Q: What does PBEsol give for BaAlSi (P-6m2)?
A: The bulk modulus is 52 GPa.

Q: What does PET-OMat-S (machine-learned potential) give for Co₃Pd (Imm2, no. 44) (-3.6% (010) biaxial strain, out-of-plane dimension fixed)?
A: The energy relative to the unstrained cell is 34.70 meV/atom and the mean in-plane stress, positive in tension is -11.95 GPa.

Task: estimate the PBE result for Y2GeSiO7 (Cm).
Answer: computed smallest direct gap 4.617 eV

Task: estimate the PET-OMat-S (machine-learned potential) result for MoNb₂N₃ (P4/mmm, no. 123).
Answer: energy of formation -0.65 eV/atom

Q: What does LDA give for MoSTe (R3m, no. 160) (uniaxial strain ε = -1% along [11̄00])?
A: The computed band gap is 0.46 eV.

Q: What does PBEsol give for α-VSO₅ (AFM, alternating (100) planes)?
A: The density is 3.429 g/cm³ and the mean distance to the nearest neighbour is 1.516 Å.
In experiments on VSO5 (α, P4/n), the density is 3.36 g/cm³ (powder, X-ray density).

Q: What does PET-OMat-S (machine-learned potential) give for Zr₂Ti₂Si₃Ge (Pm, no. 6) (biaxially strained by +1.2% in the (100) plane)?
A: The energy relative to the unstrained cell is 3.543 meV/atom and the mean in-plane stress, positive in tension is 2.838 GPa.

Task: estimate the LDA result for MnP-type NiSi (Pnma).
Answer: density of states within about 0.2 eV of the Fermi level 0.256 states/eV per atom

Task: estimate the PBEsol result for tetragonal hafnium oxide (biaxially strained by -0.8% in the (001) plane).
Answer: energy relative to the unstrained cell 2.927 meV/atom and mean in-plane stress, positive in tension -5.079 GPa

Q: What does PBEsol give for Cd₂ZrTiO₆ (R3, no. 146)?
A: The energy of formation is -2.36 eV/atom.

Q: What does r²SCAN give for Cd₄SSeTe₂ (P4̄2m, no. 111)?
A: The energy of formation is -0.64 eV/atom.

Q: What does r²SCAN+rVV10 give for NiBr2 (R-3m)?
A: The largest spin moment on one atom is 1.496 μB.
Experiment gives it an ordered moment of 2 μB (for Ni).

Q: What does r²SCAN give for TiVWN₃ (P3m1, no. 156)?
A: The density of states within about 0.2 eV of the Fermi level is 0.485 states/eV per atom.

Task: estimate the MACE-MPA-0 (machine-learned potential) result for LiC (Immm, no. 71) (biaxially strained by -2% in the (001) plane).
Answer: volume 11.4 Å³/atom
Measurements on unstrained LiC (Immm) find a volume of 11.99 Å³/atom (diffraction).

Q: What does PBEsol give for Mg₄VN₄ (P4̄3m, no. 215)?
A: The elastic constant C44 is 73.62 GPa, the largest spin moment on one atom is 0.970 μB, the Poisson's ratio (Hill average) is 0.254, the longitudinal speed of sound in a polycrystal is 8.743 km/s, the transverse speed of sound in a polycrystal is 5.022 km/s and the elastic Debye temperature is 723.1 K.

Q: What does PBE give for a 2D slab of Fe₂PbGeI₂ (at the lattice parameters of Al₂PbGeI₂) (remark: doubtful)?
A: The work function is 4.17 eV.